DFT results

Calculations on Ca3V2O7 (Cm) with r²SCAN+U yield a distance to the next valence band of its spin of 0.18 eV.
With r²SCAN+U, we obtain for BiCoF6Li (P-31c, trigonal) a formation energy of -2.64 eV/atom.
With r²SCAN, we obtain for Pd4PtZn5 (P4/mmm, tetragonal) a calculated band gap with spin-orbit coupling of 0.00 eV.
With r²SCAN, we obtain for FeHC5O4 (C2/m) a bulk modulus of 65 GPa.
With r²SCAN+U+rVV10 shifted to the HSE06 gap, we obtain for AcCl8Fe2 (P-1, triclinic) a refractive index at long wavelengths of 1.86, an electronic permittivity of 3.46, a refractive index at 589 nm of 1.94, a birefringence at long wavelengths of 0.065, a birefringence at 589 nm of 0.096 and an onset of direct absorption at 1 per μm of 2.47 eV.
Calculations on FeSn3Te (Pm-3m, cubic) with r²SCAN+rVV10 yield a mean Bader charge (Fe) of -0.41 e, a mean Bader charge (Sn) of 0.43 e and a mean Bader charge (Te) of -0.89 e.
With r²SCAN, we obtain for Sc4Ta2Ga3N3 (C2/c) an electrons per atom (filled shells, Ga 4p) of 2.3, a band centre from the Fermi level (filled shells, Ga 4p) of -2.62 eV, an electrons per atom (filled shells, N 2p) of 4.1 and a band centre from the Fermi level (filled shells, N 2p) of -5.26 eV.
Calculations on Cu5Pt (C2/m, monoclinic) with r²SCAN yield a mean interband ε2 from 800 to 2500 nm of 29.
With HSE, we obtain for Ag3F7Ti (R3m, rhombohedral) a calculated band gap of 3.38 eV.
With HSE, we obtain for NiPt2Rb2S4 (Fmmm, orthorhombic) a calculated least direct gap of 2.12 eV, a calculated band gap with spin-orbit coupling of 2.00 eV and a calculated least direct gap with spin-orbit coupling of 2.07 eV.
Calculations on Ga3Mn4V (P4/mmm, tetragonal) with r²SCAN + SOC yield a spin magnetisation of 1.18 T.
Calculations on Cs4KF5 (I4/m) with r²SCAN yield a mean Bader charge (Cs) of 0.89 e, a mean Bader charge (K) of 0.88 e and a mean Bader charge (F) of -0.89 e.
Calculations on AuI4NaO12 (P1, triclinic) with r²SCAN yield a calculated least direct gap with spin-orbit coupling of 2.60 eV. Experimentally, it has a band gap of 2.6 eV.
Calculations on B2GeTa5 (I4/mcm, tetragonal) with r²SCAN yield a resistivity times mean free path along worst axis of 21.8 ×10⁻¹⁶ Ω m².
With HSE, we obtain for Mo3O16P3 (P-1, triclinic) a calculated least direct gap of 1.11 eV.
With r²SCAN, we obtain for Ag3Sn (Imm2) a calculated band gap with spin-orbit coupling of 0.00 eV. Experimentally, Ag3Sn (Pmmn) has a band gap of 0 eV (a metal, no gap).